Calculated properties

Ti2Si3C5 (R3m) (on the lattice of Sn2Si3C5) was studied in rev-vdW-DF2, where its computed VBM–CBM gap equals 0.00 eV.

Within GW (G₀W₀@LDA), rock salt ZnO (Fm-3m) (+2% biaxial strain in the (111) plane, other dimensions held) is found to have a computed VBM–CBM gap of 1.99 eV. Measurements on ZnO (phase not stated) find a band gap of 3.4 eV (intrinsic, undoped).

Within LDA, CuCsCl2 (Cmcm) is found to have a computed VBM–CBM gap of 1.80 eV.

Ru2V3Nb3 (R3m) was studied in revPBE, where its computed VBM–CBM gap equals 0.00 eV.

Within WC, IrLi8O6 (R-3) (at 2.5 GPa) is found to have a computed VBM–CBM gap of 0.00 eV.

C (Ia-3) was studied in rSCAN, where its computed VBM–CBM gap equals 2.54 eV. Experimentally, C (diamond, Fd-3m) has a band gap of 5.48 eV (0 K).

NbTaLi2O6 (R-3) was studied in vdW-DF-C09, where its computed VBM–CBM gap equals 2.75 eV.

PdK2Cl4 (P4/mmm) was studied in HSE06@PBE, where its computed VBM–CBM gap equals 3.06 eV. As measured, it has an optical gap of 1.83 eV (single crystal, 8 K, optical absorption).

Within PBE, BiNaS2 (I41/amd) (+2% biaxial strain in the (001) plane) is found to have a computed VBM–CBM gap of 0.87 eV. Experimentally, BiNaS2 (alloy, Fm-3m) has a band gap of 1.4 eV (nanostructure, optical absorption).

AlBN2 (P3m1) (-3% biaxial strain in the (0001) plane) was studied in GW (G₀W₀@PBE), where its computed VBM–CBM gap equals 4.80 eV.

Ni3Pt2Co4Fe5 (P4mm) (+1.5% uniaxial strain along [001]) was studied in PBE, where its computed VBM–CBM gap equals 0.00 eV.

ordered Sc0.5Ga0.5N (Cm) was studied in PBE, where its computed VBM–CBM gap equals 2.14 eV.